Calculated properties

* ScSbSe3 [P21/m], uniaxially strained by +2% along [100]: HSE06+D3(BJ) V/N 25.0 Å³ per atom
* Ba4RhAsBrCl [P2/m]: optB86b-vdW V/N 34.9 Å³ per atom
* CsAgSnCl6 [P312]: PET-OMat-S (machine-learned potential) V/N 35.8 Å³ per atom
* Ba3Cd3SbAs2H3 [R3]: PBEsol V/N 23.0 Å³ per atom
* 6H-SiC [P63mc], +1.6% biaxial strain in the (0001) plane: PBEsol V/N 10.7 Å³ per atom; vs experimental value: unstrained SiC (6-layer polytype, P63mc): volume = 10.36 Å³/atom (diffraction)
* TiF2 [R3m]: r2SCAN+D3(BJ) V/N 11.4 Å³ per atom; vs experimental value: TiF2 (Fm-3m): volume = 11.42 Å³/atom (diffraction)
* Cu2SnSeTe2 [Cmc21]: r2SCAN+rVV10 V/N 26.4 Å³ per atom
* NbMnTe4 [P2/m]: r2SCAN+rVV10 V/N 27.7 Å³ per atom
* Ta5TiN6 [Imm2]: PBEsol V/N 11.1 Å³ per atom
* GeSi3 [P-4m2], at 2 GPa: r2SCAN V/N 20.3 Å³ per atom
* SrCaI4 [P2/m]: r2SCAN+D3(BJ) V/N 43.1 Å³ per atom
* HfZrMo4 [F-43m]: LDA V/N 17.4 Å³ per atom
* AgAuAl2O4 [P-6m2], uniaxially strained by +1% along [0001]: PET-OMat-S (machine-learned potential) V/N 11.5 Å³ per atom
* Nb2FeMn [Fm-3m]: HSEsol (remark: doubtful) V/N 15.7 Å³ per atom
* Pt2S2SeTe [P1]: rVV10 V/N 21.3 Å³ per atom
* rock-salt yttrium monoselenide [Fm-3m]: LDA V/N 22.4 Å³ per atom; vs experimental value: volume = 23.76 Å³/atom (diffraction)
* Fe4Pd6ZnAg [I4/mmm]: PBEsol V/N 13.7 Å³ per atom
* InGa2AlSb4 [P-42m], +1% biaxial strain in the (001) plane: PBEsol V/N 30.4 Å³ per atom
* CuGaTe2 (copper gallium telluride) [R-3m]: PET-MAD-S 1.6 (machine-learned potential) V/N 22.7 Å³ per atom
* MgAg2SnS4 [P-42m], ε_biax = -1% in the (001) plane: rVV10 V/N 24.4 Å³ per atom
* HfTiCN [I41md]: PBEsol V/N 10.8 Å³ per atom
* NaCaSb [F-43m]: MS2 V/N 33.2 Å³ per atom
* anti-Ruddlesden–Popper Ca4Bi2O: MACE-MPA-0 (machine-learned potential) V/N 27.4 Å³ per atom
* Ti2MoAu [P4/mmm]: TPSS V/N 16.1 Å³ per atom